DFT results

As measured, bulk CdCl2 (R-3m) has a band gap of 6.4 eV (single crystal, near-normal-incidence reflectance). At the revPBE+D3(BJ) level, an atomically thin sheet of CdCl2 (No. 166) (1 layer) shows a calculated direct gap Eg,dir of 4.074 eV. According to GGA-PBE, orthorhombic PdGe(010) surface (5.3 Å film) has a surface energy per unit area of 1.00 J m⁻². When GeO2 (P42/mnm) is measured, a = 4.4, c = 2.9 Å (tetragonal) and the density is 6.239 g/cm³ (tetragonal, 298 K). According to DFT-LDA, rutile GeO2 has an a-axis lattice constant of 4.390 angstrom, a c of 2.875 angstrom, a density ρ of 6.272 g/cm^3, a ⟨dNN⟩ of 1.876 angstrom and a minimum interatomic distance of 1.876 angstrom. In the lab, Cu2GeS3 (Cc) shows a band gap of 1.59 eV (exciton photoluminescence). At the DFT-LDA level, monoclinic Cu2GeS3 (Cc) (remark: doubtful: the gap is so narrow that the bands may be crossed or inverted) shows a calculated direct gap Eg,dir of 0.119 eV. According to GGA-PBE, ScMnAu4(010) surface (No. 12) (5.4 Å film) has a net magnetization of 0.79 Bohr magnetons per atom. According to PET-OMAD-S (machine-learned potential), ZrMo2N3 (No. 182) has a ΔHf of -0.95 eV atom⁻¹. According to rSCAN, Rh(111) surface (10.9 Å film) has a DOS within ~0.2 eV of EF of 1.524 states/eV per atom. According to PBE+D3(BJ), Cd4Te3Se (No. 215) has an incompressibility of 42 GPa.